Computed values

formula  symmetry  functional  cell volume per atom [Å^3/atom]  experimental value
ZnK2SiO4  Pc  DFT (r2SCAN)  15  -
Cs<sub>2</sub>KIrO<sub>6</sub> (cesium potassium iridium oxide)  Fm-3m, #225  DFT (r2SCAN)  18  -
anatase TiO<sub>2</sub>  -  r²SCANh  11  volume = 12.01 Å³/atom (diffraction)
SOF<sub>7</sub>B  R3m, #160  r²SCAN+D4  13  -
BaFeCuH6  F-43m  DFT (r2SCAN)  11  -
CsFeO2  Pnma  DFT (r2SCAN)  19  -
Ca<sub>2</sub>CoAlO<sub>5</sub> (calcium cobalt aluminum oxide)  C2, #5  r²SCAN+U  12  -
P2S8  C2/c  r²SCAN+D4  24  -
CdFeF<sub>5</sub> (cadmium iron fluoride)  C2/c, #15  DFT (r2SCAN)  14  -
YH2  Cmce  DFT (PBE)  11  YH2 (Fm-3m): volume = 11.71 Å³/atom (diffraction)
FeBF<sub>5</sub>  C2/c, #15  r²SCAN+U  13  -
BaMnO<sub>2</sub> (barium manganese oxide)  P2<sub>1</sub>/m, #11  r²SCAN+U  18  -
Zr<sub>2</sub>Al intermetallic  I4/mmm, #139  DFT (r2SCAN)  21  -
CsAgF<sub>3</sub> (cesium silver fluoride)  I4/mcm, #140  r²SCAN+rVV10  17  volume = 17.94 Å³/atom (diffraction)
Cd<sub>2</sub>In<sub>4</sub>Bi<sub>3</sub> intermetallic  R-3m, #166  DFT (r2SCAN)  28  -
Na2NiPdF6  P21/c  DFT (PBE)  13  -
KMnS<sub>2</sub> (potassium manganese sulfide)  C2/c, #15  r²SCAN+rVV10  26  -
Mo2ZnN  P-6m2  DFT (r2SCAN)  13  -
SrPbCu<sub>2</sub>O<sub>4</sub> (strontium lead copper oxide)  Imm2, #44  DFT (r2SCAN)  14  -
YbAuIn intermetallic  P-62m, #189  DFT (r2SCAN)  23  volume = 23.02 Å³/atom (diffraction)
Ca<sub>2</sub>CuAlSi<sub>2</sub> (calcium copper aluminum silicide)  Pmmn, #59  DFT (PBE)  21  -
Rb<sub>2</sub>AgTaS<sub>4</sub> (rubidium silver tantalum sulfide)  Fddd, #70  DFT (PBE)  32  volume = 29.64 Å³/atom (diffraction)
Cs<sub>4</sub>AsI  Pmc2<sub>1</sub>, #26  r²SCAN+rVV10  49  -
Ca2BN2Cl  Pnma  DFT (r2SCAN)  17  volume = 16.94 Å³/atom (diffraction)
ZrMnFePt5  I4mm  DFT (r2SCAN)  15  -
NaNiV<sub>2</sub>O<sub>6</sub> (sodium nickel vanadium oxide)  Immm, #71  DFT (r2SCAN)  10  -
FeCrO4  Pc  r²SCAN+U  10  -
NaMgF<sub>3</sub> (sodium magnesium fluoride)  R3c, #161  r²SCAN+U  11  NaMgF3 (Pnma): volume = 11.28 Å³/atom (diffraction)
RhPb<sub>2</sub> intermetallic  I4/mcm, #140  DFT (r2SCAN)  22  volume = 21.64 Å³/atom (diffraction)
Na<sub>2</sub>MnCl<sub>6</sub> (sodium manganese chloride)  R-3, #148  r²SCAN+rVV10  23  -
H<sub>2</sub>O  P4<sub>2</sub>nm, #102  r²SCAN+rVV10  6  H2O (R-3): volume = 8.32 Å³/atom (diffraction)
LaOs<sub>4</sub>B<sub>4</sub> (lanthanum osmium boride)  F-43m, #216  DFT (PBE)  13  -